Formula & Space group & expt. & Theory & V/N [Å³/atom] \\
\hline
CrW$_5$Pt$_2$ & P-4m2 & - & DFT-PBEsol & 15.0 \\
TiWN$_2$ & P3m1 & - & DFT-r2SCAN & 11.9 \\
MnCo$_3$Fe$_6$Ni$_6$ & I4mm & - & MACE-MPA-0 (machine-learned potential) & 11.4 \\
UCu$_2$Ge$_2$ & I4/mmm & - & DFT-r2SCAN & 17.1 \\
Zr$_2$WMo$_3$ & R-3m & - & TM & 18.2 \\
Cu$_4$In$_2$SnSb & Pm & - & HSEsol+SOC & 17.6 \\
CoNi & P-6m2 & - & BEEF-vdW & 11.0 \\
CaPtGe & P2$_1$3 & CaPtGe (Pnma): volume = 19.59 Å³/atom (diffraction) & DFT-r2SCAN & 22.4 \\
Ta2CSe2 & C2/m & - & r²SCAN+D3(BJ) & 17.3 \\
LaCe$_2$Sn$_3$Bi$_6$ & C2/m & - & PET-OMat-S (machine-learned potential) & 29.5 \\
PbCd$_2$Se$_3$ & C2/c & - & DFT-r2SCAN & 25.1 \\
Cs$_2$ScAgF$_6$ & Fm-3m & - & DFT-r2SCAN & 18.1 \\